1. Sr5MgIn4 (P4/mmm): HSE12s calculated band gap 0.00 eV
2. intermetallic SrPdGa (P-62m): DFT-LDA density of states within about 0.4 eV of the Fermi level 0.521 states/eV per atom
3. BaSi4O9 (P-6c2), gold at the silicon position (6-fold site), 1 out of 8: r²SCAN+rVV10 substitution energy 10.54 eV
4. ThIrSi3 (I4mm), (100) surface, 6.4 Å film: HSEsol (remark: doubtful: it includes the strain energy of another functional's geometry) surface energy 1.64 J/m2
5. intermetallic Sc5Pt4Sn (P4/mmm), hafnium at the scandium position (site 3 of 3), 1 out of 20: GGA-PBEsol density of states within about 0.4 eV of the Fermi level 0.689 states/eV per atom
6. chromium fluoride CrF5 (Pbcm): r²SCAN+rVV10 lattice constant c 5.498 Å; vs expt.: a = 7.829, b = 7.534, c = 5.518 Å (on the paper's own axes)
7. Zn8S3Se3Te2 (P3m1), neutral Zn vacancy (site 4 of 8), 48-atom cell: RS-DDH (remark: doubtful) net spin moment of the cell 0.000 μB
8. intermetallic AgAl6(11-20) surface (R-3m), film thickness 7.2 Å: r²SCAN+D3(BJ)-ATM calculated band gap 0.00 eV
9. barium calcium rhodium germanide BaCaRh2Ge2 (P4mm): r²SCAN+SOC density of states within about 0.4 eV of the Fermi level 0.483 states/eV per atom
10. La3NTeSe(010) surface (P21/m), film thickness 4.2 Å: r2SCAN meta-GGA density of states within about 0.2 eV of the Fermi level 0.803 states/eV per atom
11. ilmenite-type ZnGeO3 (R-3): SCAN calculated widest gap near the Fermi level 3.010 eV, calculated gap between filled and empty levels 3.010 eV
12. intermetallic Hf5TaFe4(110) surface (P4/mmm), film thickness 4.4 Å: GGA-PBEsol density of states within about 0.2 eV of the Fermi level 1.258 states/eV per atom
13. intermetallic SrCaBi6 (P4/mmm), lanthanum at the strontium position, 1 out of 4: GGA-PBEsol (remark: doubtful) substitution energy -0.40 eV
14. ruthenium platinum nickel germanide Ru3PtNi3Ge4 (P3m1), neutral nickel vacancy (site 3 of 3), pure-element reservoirs, 33-atom supercell: BEEF-vdW (remark: doubtful: it includes the strain energy of another functional's geometry) formation energy 0.08 eV
15. Hf4GePN2 (P-6m2): GGA-PBEsol (remark: without LO-TO splitting) highest zone-center phonon frequency 523 cm-1
16. hexagonal NiSe (P63/mmc): r2SCAN meta-GGA density of states within about 0.4 eV of the Fermi level 0.667 states/eV per atom
17. niobium cobalt germanide NbCoGe (F-43m), (110) surface, film thickness 10.0 Å: r²SCAN+rVV10 electron affinity 4.26 eV
18. intermetallic BaPt3(10-10) surface (R-3m), film thickness 7.9 Å: r²SCAN+SOC work function 3.92 eV
19. intermetallic NbRhCo4 (F-43m), neutral interstitial hydrogen, pure-element reservoirs, 24-atom supercell: GGA-PBEsol formation energy 0.12 eV
20. intermetallic Ta3Nb3PdPt (R3): GGA-PBEsol density of states within about 0.4 eV of the Fermi level 1.016 states/eV per atom, energy of mixing from Ta3Nb3Pt2 and Ta3Nb3Pd2 in the R32 structure -2.213 meV/atom
21. Al2GeTe(110) surface (I-42d), film thickness 6.3 Å: PET-OMat-S (machine-learned potential) surface energy 0.55 J/m2
22. Sc5Sb4S(100) surface (I4/mmm), film thickness 8.1 Å: HSEsol work function 3.92 eV
23. intermetallic Sc6Ru5Ag (Immm): GGA-PBEsol bulk modulus 145 GPa
24. magnesium lead selenide MgPb7Se8 (C2/m): GGA-PBEsol mean electron effective mass 0.17 m_e
25. Sc3As2S (P-3m1): PET-MAD-S 1.6 (machine-learned potential) shear modulus (Hill average) 58.60 GPa, Young's modulus (Hill average) 143.0 GPa, elastic constant C11 161.6 GPa, elastic constant C12 42.89 GPa, elastic constant C13 53.96 GPa, elastic constant C33 142.5 GPa
26. calcium tin selenide Ca3SnSe4, (110) slab, ~12 Å slab cut parallel to {100} of the cubic parent structure, with Zn occupying the outermost Ca sites: HSE06 hybrid DFT (remark: doubtful: the k-points may have missed a band edge, or a crossing of bands) ionization energy 5.50 eV
27. ScAu5 (C2/m): HSE06 hybrid DFT density of states within about 0.2 eV of the Fermi level 0.304 states/eV per atom
28. intermetallic CaMg5La4 (P4/mmm): SevenNet-l3i5 (machine-learned potential) volume 31.2 Å³/atom
29. AgSbS2 (P-1), manganese at the silver position (2-fold site), 1 out of 8: TM (remark: doubtful: it includes the strain energy of another functional's geometry) substitution energy 0.16 eV
30. intermetallic LiMgPdSn(110) surface (F-43m), film thickness 9.1 Å: DFT-LDA (remark: doubtful: it includes the strain energy of another functional's geometry) surface energy 1.03 J/m2
31. Al5PSb3As (Cm): SCAN hole mass (harmonic mean over directions) 0.318 m_e
32. Sn5Ge2Si5 (P1), neutral Ge vacancy (next to 2 Si and 2 Sn), 24-atom cell: AM05 calculated gap between filled and empty levels 0.000 eV